Simulation summary

crystal & symmetry & system & observed & method & remark & result \\
\hline
ZrSiGe2O8 & P2/m & - & - & PBE & - & calculated band-gap energy 1.38 eV \\
PdCu3 & P4/mmm & Au_Pd, biaxial ε∥ = -2% on (001), 25% Au & - & PBE & - & density of states N(E) averaged over approximately EF ± 0.4 eV 0.306 states/eV per atom \\
zinc-blende gallium(III) arsenide & - & - & band gap 1.43 eV (zincblende) & PBEsol & - & calculated band-gap energy 0.43 eV \\
NaLi3Ga4S8 & P-4 & - & - & PBEsol & doubtful: the cell and its end members may not have kept one structure & ΔE_mix vs. I-42d NaGaS2 and I-42d LiGaS2 16.23 meV per atom \\
ScYN2 & P4/mmm & (110)-oriented surface, thickness t = 9.4 Å & - & PBEsol & - & conduction band minimum below the vacuum level 3.17 eV \\
InGaNSb & R3m & (11-20)-oriented surface, thickness t = 7.8 Å & - & PBEsol & - & ionization energy 4.47 eV \\
Ga4TeSe2S & P3m1 & Br_Te, 1 in every 4 substituted & - & PBE+D3(BJ) & - & lattice parameter a 3.809 Å; c-axis lattice parameter 16.00 Å; volume change per atom -0.978 % \\
Ga7AlN8 & Cm & - & - & r²SCAN+D3(BJ) & - & calculated width of the largest electronic gap close to EF 2.640 eV; calculated energy separation between the highest filled and lowest empty states 2.640 eV \\
Ni2AlSb & Pmn21 & (100) surface, 5.8 Å film & - & PBE & - & surface energy per unit area 1.19 J/m^2 \\
IrCuGe2 & Pnnm & (010) surface, 13.1 Å film & - & optB88-vdW & - & work function 4.70 eV \\
Pb3S2Se & I4/mmm & As_S, 1 in every 10 substituted & - & SevenNet-l3i5 (machine-learned potential) & - & substitution energy E_sub 1.00 eV \\
Nb6AlAu & Pm-3 & - & - & LDA & - & calculated band-gap energy 0.00 eV \\
MnCo3 & P4/mmm & - & - & PBEsol & without LO-TO splitting & highest-frequency Γ mode without LO–TO splitting 269 1/cm \\
ordered SnS1.5Se0.5 & P3m1 & As_S (site 3 of 3), 1 in every 12 substituted & - & PBE+D3(BJ) & - & lattice parameter a 3.706 Å; c-axis lattice parameter 11.83 Å; average distance from the dopant site to its 3 nearest neighbors 2.722 Å; volume change per atom 0.252 % \\
3R-niobium(IV) selenide & - & nanosheet, 1-layer & NbSe2 (P63/mmc): work function 5.9 eV & PBEsol & - & work function 5.58 eV \\
germanium(II) sulfide (GeS) & R3m & v_S⁰, supercell of 32 atoms & undoped GeS (orthorhombic layered, Pnma): band gap 1.69 eV (80 K, optical absorption) & HSE06@PBE & - & calculated width of the largest electronic gap close to EF 0.555 eV; calculated energy separation between the highest filled and lowest empty states 0.555 eV \\
Mg2Zn & C2/m & (001)-oriented surface, thickness t = 7.1 Å & - & LDA & doubtful: the k-mesh, or the interpolation on it, may be too coarse & density of states N(E) averaged over approximately EF ± 0.2 eV 0.467 states/eV per atom \\
Cu3Au-type NbIr3 & - & (111)-oriented surface, thickness t = 6.8 Å & - & PET-OMAD-S (machine-learned potential) & - & surface energy per unit area 2.69 J/m^2 \\
ZnSb2O4 & P42/mbc & Al substituting for Zn, 1 in 4 & - & r2SCAN & doubtful & total spin magnetic moment of the cell 0.278 μ_B; largest atomic spin magnetic moment 0.005 μ_B \\
α-zirconium monosilicide & - & v_Si⁰, 32-atom simulation cell, Zr-rich chemical potentials & - & LAK & doubtful: it includes the strain energy of another functional's geometry & formation energy 0.82 eV \\
pyrite-type germanium oxide & - & v_Ge⁰, supercell of 24 atoms & - & PBE+D3(BJ) & - & total spin magnetic moment of the cell 4 μ_B; largest atomic spin magnetic moment 0.255 μ_B \\
NbMoSe4 & P-6m2 & v_Mo⁰, supercell of 24 atoms & - & r²SCAN+rVV10 & - & density of states N(E) averaged over approximately EF ± 0.4 eV 0.704 states/eV per atom \\
tetragonal FeTe & P4/nmm & sheet, 1 layer & FeTe (P4/nmm): work function 4.43 eV (film, 10 layers, (001) face, UPS) & PBE+D3(BJ) & - & work function 4.23 eV \\
titanium orthosilicate (TiSiO4) & Pmn2_1 & (100)-oriented surface, thickness t = 4.2 Å & - & SevenNet-l3i5 (machine-learned potential) & - & surface energy per unit area 1.65 J/m^2 \\
europium monosulfide (EuS) & Fm-3m & (110)-oriented surface, thickness t = 6.1 Å & - & PBEsol & - & average nearest-neighbor distance ⟨dNN⟩ 2.825 Å; slab thickness between the outermost nuclei 4.001 Å; shortest interatomic distance 2.806 Å \\
B2AsBi & P-4m2 & - & - & PET-OMat-S (machine-learned potential) & - & V/N 17.3 Å^3/atom \\
In5AlGa2P3Sb5 & Pm & - & - & r²SCAN0 & doubtful: it includes the strain energy of another functional's geometry & ΔE_mix vs. Pm In5Ga3P3Sb5 and Pm In5Al3P3Sb5 -4.990 meV per atom \\
CuGaI4 & C2/m & - & - & LDA & - & formation energy -0.70 eV/atom \\
B4N2AsP & R3m & - & - & SevenNet-0 (machine-learned potential) & doubtful: it relaxed to a cell whose proportions differ from the given one's by over 8% & V/N 9.0 Å^3/atom \\
HfZr3 & P63/mmc & Sc substituting for Hf, 1 in 6 & - & PBEsol & - & lattice parameter a 6.366 Å; c-axis lattice parameter 5.071 Å; average distance from the dopant site to its 12 nearest neighbors 3.167 Å; volume change per atom 0.114 % \\
sphalerite-type cadmium(II) selenide & - & - & CdSe (P63mc): longitudinal speed of sound 3.68 km/s (polycrystal, 295 K, ultrasonic pulse-echo), transverse speed of sound 1.54 km/s (300 K), Debye temperature 182 K & PBEsol & - & vL (polycrystal) 3.590 km s⁻¹; vt (polycrystal) 1.651 km s⁻¹; θD from elastic constants 181.8 K \\
hcp Pt & P63/mmc & (10-10) surface, 9.6 Å film & Pt (fcc, Fm-3m): work function 5.65 eV (polycrystal) & PBE & - & work function 5.52 eV \\